Simulation summary

formula, space group, system, theory, remark, result, expt.
KSrTa₂O₆, "P4/mmm, No. 123", -, r2SCAN+rVV10, -, volume per atom 13 A^3/atom, -
MgIn₂N₂, "R3̄m, No. 166", -, HSE06, -, computed Eg (direct) 1.13 eV, -
C15 ZrMo₂, "Fd3̄m, No. 227", -, r2SCAN, +3.41 eV and +3.14 eV on other faces, r2SCAN adsorption energy of C relative to that of O 3.58 eV, -
Ca₁₃Al₁₄, "C2/m, No. 12", -, r2SCAN, -, total magnetic moment per atom 0.0 Bohr magnetons per atom, -
BeB₂, "P6/mmm, No. 191", -, r2SCAN, -, mass density 2.38 g/cc; decomposition energy ΔEd (compound minus competing phases) 253 meV/atom; cohesive energy of the solid 5.25 eV per atom; DOS(EF) 0.15 per eV per atom, "BeB2 (hexagonal, P6/mmm): density 2.42 g/cm³ (theoretical density)"
LaNi₃Ge₂(101̄4) surface, "P6₃/mmc, No. 194", non-spin-polarized, r2SCAN, -, work function 3.8 eV, -
Zr₃Ge₂(211) surface, "P4/mbm, No. 127", -, r2SCAN+rVV10, -, surface energy γ 2.0 J/m2, -
BaLa₂O₄(211) surface, "Fd3̄m, No. 227", -, r2SCAN, may be polar, surface energy γ 0.9 J/m2, -
Zr₄NiP, "P4/mcc, No. 124", -, PBEsol, -, total magnetic moment per atom 0.0 Bohr magnetons per atom, -
Ta₃S₄, "P6₃/m, No. 176", -, r2SCAN, -, elongation of the crystal's equilibrium form 1.23; flatness of the equilibrium crystal habit 1; area fraction of the dominant facet family in the Wulff shape 46 %; surface energy weighted by Wulff facet area fractions 0.88 J/m2; 5 nm particle formation energy -1.011 eV per atom; equilibrium morphology sphericity 0.94, -
UB₄(211) surface, "P4/mbm, No. 127", -, r2SCAN, -, work function 4.1 eV, UB4 (P4/mbm): work function 3.38 eV (298 K)
CuAgAu₂(102) surface, "P4/mmm, No. 123", -, LDA, -, surface energy γ 1.3 J/m2, -
LiNb₈O₁₀, "I4₁/amd, No. 141", -, r2SCAN, -, ΔHf -2.3 eV per atom, -
Ti₃C₂As(0001) surface, "P6₃/mmc, No. 194", -, r2SCAN, -, surface energy γ 1.5 J/m2, -
Cu₂SnSeS₂(310) surface, "Cmc2₁, No. 36", -, r2SCAN, -, surface energy γ 0.3 J/m2, -
matlockite-type BaIF, -, -, r2SCAN+rVV10, -, volume per atom 28 A^3/atom, volume 28.74 Å³/atom (diffraction)